First-principles data

In2PAs (space group R3m), -1.2% biaxial strain in the (11-20) plane; GFN1-xTB (tight binding); mean atomic volume 26.9 Å³ per atom
B2 AuCd (space group Pm-3m); rVV10; mean atomic volume 19.8 Å³ per atom [lab value: volume = 18.30 Å³/atom (diffraction)]
Al<sub>6</sub>Ru<sub>3</sub>Ti (space group No. 38); SevenNet-l3i5 (machine-learned potential); mean atomic volume 14.4 Å³ per atom
La2RuAlO6 (space group P4/mmm); DFT (PBE); mean atomic volume 11.8 Å³ per atom
In<sub>5</sub>NAs<sub>4</sub> (space group No. 160); GFN1-xTB (tight binding); mean atomic volume 25.3 Å³ per atom
Ag<sub>8</sub>YCs (space group No. 12); DFT (PBE); mean atomic volume 28.2 Å³ per atom
Se (space group No. 152), P = 4 GPa; DFT (PBEsol); mean atomic volume 21.6 Å³ per atom [lab value: Se (P21/c) at ambient pressure: volume = 29.81 Å³/atom (299 K, diffraction)]
rock-salt TiN (space group Fm-3m), -1% biaxial strain in the (001) plane; RPBE; mean atomic volume 9.7 Å³ per atom [lab value: unstrained TiN (Fm-3m): volume = 9.51 Å³/atom (diffraction)]
ordered Hg<sub>0.5</sub>Zn<sub>0.5</sub>Te (space group No. 115); DFT (PBEsol); mean atomic volume 30.9 Å³ per atom
Ge<sub>2</sub>SbAlTe<sub>5</sub> (space group No. 156); rev-vdW-DF2; mean atomic volume 28.4 Å³ per atom
TlSe-type In<sub>0.5</sub>Ga<sub>0.5</sub>Se (space group No. 140), biaxial ε<sub>∥</sub> = -3%, (100) plane; DFT (PBE); mean atomic volume 25.8 Å³ per atom
monoclinic ordered ReS0.75Se0.75Te0.5 (space group Pm, No. 6); DFT (LDA); mean atomic volume 19.4 Å³ per atom
Si<sub>3</sub>Ge<sub>2</sub>C<sub>3</sub> (space group No. 35), biaxial ε<sub>∥</sub> = -0.75%, (001) plane; GFN1-xTB (tight binding); mean atomic volume 14.1 Å³ per atom
YIn2N3 (space group P-3m1); DFT (LDA); mean atomic volume 12.8 Å³ per atom
In<sub>2</sub>Ni<sub>9</sub>Dy (space group No. 127); DFT (PBE); mean atomic volume 13.6 Å³ per atom
Nb<sub>2</sub>TaC<sub>3</sub> (space group No. 139); DFT (PBE); mean atomic volume 11.3 Å³ per atom
ordered SnS<sub>0.5</sub>Se<sub>0.5</sub> (space group No. 166); PW91; mean atomic volume 27.0 Å³ per atom
ordered Zr<sub>0.5</sub>Ti<sub>0.5</sub>MoSi<sub>2</sub> (space group No. 25); PET-OMat-S (machine-learned potential); mean atomic volume 15.7 Å³ per atom
ordered Si<sub>0.625</sub>Ge<sub>0.375</sub> (space group No. 215); GFN1-xTB (tight binding); mean atomic volume 22.8 Å³ per atom
Ba3Cd2As4 (space group C2/m), -1% biaxial strain in the (100) plane; CHGNet 0.3.0+D3(BJ) (machine-learned potential); mean atomic volume 28.9 Å³ per atom [lab value: unstrained Ba3Cd2As4 (C2/m): volume = 29.56 Å³/atom (296 K, diffraction)]
ordered In<sub>0.5</sub>Ga<sub>0.5</sub>P<sub>0.5</sub>Sb<sub>0.5</sub> (space group No. 25), biaxial ε<sub>∥</sub> = -1.2%, (100) plane; SevenNet-l3i5+D3(BJ) (machine-learned potential); mean atomic volume 26.5 Å³ per atom
L12 Pt3Fe (space group Pm-3m); EAM (force field); mean atomic volume 13.9 Å³ per atom [lab value: volume = 14.42 Å³/atom (diffraction)]
Y<sub>2</sub>InScO<sub>6</sub> (space group No. 146), biaxial ε<sub>∥</sub> = -3%, (10-10) plane; PET-OMat-S (machine-learned potential); mean atomic volume 13.1 Å³ per atom
VNbCSi (space group R3m), -1% biaxial strain in the (0001) plane; PET-OMat-S (machine-learned potential); mean atomic volume 12.9 Å³ per atom
PbInCo<sub>3</sub>S<sub>2</sub> (space group No. 166); DFT (PBEsol); mean atomic volume 15.6 Å³ per atom
In<sub>6</sub>Sb<sub>5</sub>Bi (space group No. 115); DFT (r2SCAN); mean atomic volume 35.8 Å³ per atom
In<sub>2</sub>Al<sub>4</sub>As<sub>4</sub>BiP (space group No. 156), P = 6 GPa; SevenNet-l3i5 (machine-learned potential); mean atomic volume 24.2 Å³ per atom
Sr2RuNbO6 (space group I4/m); DFT (PBE); mean atomic volume 12.8 Å³ per atom
NbPF (space group No. 187); PBE+D3(BJ); mean atomic volume 15.4 Å³ per atom
ordered Ta<sub>0.5</sub>Nb<sub>0.5</sub>WMo (space group No. 38), -2% [010] uniaxial strain; DFT (PBEsol); mean atomic volume 16.0 Å³ per atom
PbPdS2 (space group Imma), at 4 GPa; DFT (r2SCAN); mean atomic volume 20.6 Å³ per atom
CoTi<sub>3</sub>Si<sub>4</sub> (space group No. 47), P = 16 GPa; DFT (PBE); mean atomic volume 12.5 Å³ per atom